Sc2In2P3F3 (C2), +3% uniaxial strain along [010], other dimensions held | r2SCAN | calculated smallest direct gap 0.922 eV
Al₅InP₆ (C222, orthorhombic), -2.25% biaxial strain in the (001) plane, other dimensions held | GFN1-xTB (tight binding) | energy relative to the unstrained cell 11.50 meV/atom | mean in-plane stress, positive in tension -3.859 GPa
AgAu₈ (I4/mmm, tetragonal) | PBEsol | volume 17.1 Å³/atom
Y2S3 (Ia-3) | MACE-MPA-0 (machine-learned potential) | volume 26.0 Å³/atom; vs measured: Y2S3 (P21/m): volume 23.57 Å³/atom (293 K, diffraction)